ordered Sn₀.₅Si₀.₅O₂ in C222₁ was studied in MACE-MPA-0 (machine-learned potential), where its ΔHf equals -2.22 eV atom⁻¹. Within DFT-PBE, Zn₂HfSnN₄ in Pc (uniaxial strain ∥ [010]: -0.75%) is found to have a unit-cell parameter a of 5.503 angstrom, a lattice parameter b of 6.739 angstrom, a c of 5.949 angstrom, a theoretical density of 7.285 g cm⁻³, a mean distance to the closest neighbouring atom of 2.066 angstrom and a shortest N nearest-neighbour distance of 2.055 angstrom. TiCoPtRu in Pmmm was studied in DFT-PBEsol, where its theoretical density equals 12.74 g cm⁻³, its mean distance to the closest neighbouring atom equals 2.612 angstrom, its unit-cell parameter a equals 3.647 angstrom, its lattice parameter b equals 3.740 angstrom, its c equals 3.851 angstrom and its mean distance d_avg of the 12 nearest atoms from the Ru site equals 2.649 angstrom. Within DFT (LDA), TiGeSi₂O₈ in Immm (+1% (100) biaxial strain) is found to have a me* of 1.02 m_e. PbGeBr₄ in C2/m (fixed PbGeCl₄ cell) was studied in WC, where its me* equals 0.33 m_e. PdCoOS in R3m (+2% (112̄0) biaxial strain) was studied in DFT-PBEsol, where its unit-cell parameter a equals 3.047 angstrom, its c equals 19.45 angstrom, its theoretical density equals 6.941 g cm⁻³, its mean distance to the closest neighbouring atom equals 2.036 angstrom, its maximum first-shell bond length around oxygen equals 2.031 angstrom and its (112̄0) out-of-plane strain equals -2.017 %. Within DFT-HSE06, Sr2HfZrO6 in Fm-3m is found to have a calculated lowest direct bandgap of 5.091 eV. Within MACE-MPA-0 (machine-learned potential), PbFe2SnO6 in P4/mmm is found to have a bulk modulus B0 of 164 GPa. Within DFT-PBEsol, TaWNb in Amm2 (fixed TaWMo cell) is found to have a calculated Eg of 0.00 eV. As measured, unstrained LaNi3 (R-3m) has a volume of 15.56 Å³/atom (diffraction). LaNi₃ in R3̄m (uniaxial strain ∥ [11̄00]: -2%) was studied in DFT-PBEsol, where its average volume per atom equals 14.5 A^3/atom. TiScO₃ in R3c was studied in SevenNet-l3i5 (machine-learned potential), where its Voigt–Reuss–Hill shear modulus equals 61.32 GPa, its Hill Young's modulus EH equals 165.6 GPa, its elastic tensor component C11 equals 277.5 GPa, its elastic tensor component C12 equals 158.2 GPa, its elastic tensor component C13 equals 138.1 GPa and its elastic tensor component C33 equals 246.3 GPa. Within DFT-PBE, VCo2Ge in Fm-3m (on the lattice of VCo2Si) is found to have a density of states N(E) averaged over approximately EF ± 0.2 eV of 0.901 states/eV per atom, a Fermi-surface average of vF of 1.865 10⁵ m/s, a DOS spin polarization near EF of 57.42 % and a highest spin magnetic moment among all atomic sites of 1.037 μB.